First-principles data

compound, symmetry, system, method, remark, result, experimental value
Cu3Co, Pmmm, -, PBEsol+SOC, -, magnetic moment 0.37 μB/atom, -
Co4Rh, I4/m, -, DFT-PBEsol, -, density of states within about 0.2 eV of the Fermi level 1.275 states/eV per atom; spin polarisation near the Fermi level -52.79 %; shear modulus (Hill average) 106.2 GPa; Young's modulus (Hill average) 276.8 GPa; elastic constant C11 350.0 GPa; elastic constant C12 160.2 GPa, -
TaAu, P4/nmm, on the lattice of TaPt, DFT-HSE06, without LO-TO splitting, highest zone-center phonon 160 cm-1, -
MgGeP2, I-42d, +2.4% uniaxial strain along [001], DFT-r2SCAN, without LO-TO splitting, highest zone-center phonon 388 cm-1, -
InAlPSb, P3m1, -, TASK, -, electron effective mass 0.14 m_e, -
Cu2ZnGeS3Te, Cm, -, HISS+SOC, -, transverse speed of sound in a polycrystal 2.640 km/s; elastic Debye temperature 320.3 K, -
Nb3Ir2NiZnAl2, Amm2, -, DFT-PBEsol, -, calculated band gap 0.00 eV, -
MgGeO3, P21/m, +1.2% biaxial strain in the (001) plane, r2SCAN+D3(BJ), without LO-TO splitting, highest zone-center phonon 864 cm-1, "unstrained MgGeO3 (R-3): highest zone-centre phonon = 719 cm⁻¹ (powder, 293 K, Raman spectroscopy)"
Cu2Pt, Cmcm, -, DFT-PBEsol, -, electron-phonon coupling constant λ 0.103; electrons' mean free path at 300 K 33.67 nm, -
ordered Sn0.6Ge0.4, Imm2, -, GFN1-xTB (tight binding), -, volume 29.4 Å³/atom, -
Al3Sn, Pm-3m, -, r2SCAN+D3(BJ), -, formation energy 0.23 eV/atom, -
rhombohedral BaTiO3, -, +1.6% biaxial strain in the (11-20) plane, DFT-HSE06, -, calculated smallest direct gap 4.549 eV, "unstrained BaTiO3 (tetragonal, P4mm): smallest direct gap = 3.13 eV (single crystal, 298 K, from k^2 extrapolation, optical absorption edge)"
In4BiSb3, P-43m, +0.8% uniaxial strain along [001], optB88-vdW, -, lowest optical phonon at the zone centre (negative if imaginary) 22.68 cm⁻¹, -
MoCo2, Cmcm, -, DFT-HSE06, -, volume 11.6 Å³/atom, -
MgInGaO4, R3m, -3% biaxial strain in the (0001) plane, SevenNet-l3i5 (machine-learned potential), -, "energy relative to the unstrained cell 17.47 meV/atom; mean in-plane stress, positive in tension -8.139 GPa", -
A15 Ti3Ir, Pm-3n, -, rMS-RPBEl, -, volume 15.7 Å³/atom, volume = 15.71 Å³/atom (diffraction)
LaIr2B2C, I4/mmm, -, DFT-r2SCAN, -, density of states within about 0.2 eV of the Fermi level 0.384 states/eV per atom, -
Sn2Sb2Te2Se3, Cm, -, MACE-MPA-0 (machine-learned potential), -, formation energy -0.25 eV/atom, -
BeZn3S2Se2, Amm2, -, PET-OMat-S+D3(BJ) (machine-learned potential), -, formation energy -0.78 eV/atom, -
AgCuGa2TeS3, Cm, -, PET-MAD-S 1.6+D3(BJ) (machine-learned potential), -, transverse speed of sound in a polycrystal 2.231 km/s; elastic Debye temperature 267.7 K, -
wurtzite BP, P63mc, -1.2% uniaxial strain along [0001], SOGGA11, -, calculated band gap 0.54 eV, unstrained BP (F-43m): band gap = 2.1 eV
CsRbGe2F6, Pm, -, DFT-PBEsol, without LO-TO splitting, highest zone-center phonon 540 cm-1, -
TlPO4, Cmcm, -, DFT-r2SCAN, -, density 6.319 g/cm³; mean distance to the nearest neighbour 1.637 Å; lattice constant a 5.441 Å; lattice constant b 8.089 Å; lattice constant c 7.149 Å; mean distance from the Tl site to its 6 nearest neighbours 2.259 Å, "a = 5.395, b = 8.01, c = 7.071 Å (diffraction, on the paper's own axes)"
NbGe, P6_3/mmc, -, DFT-PBEsol, -, volume 17.7 Å³/atom, -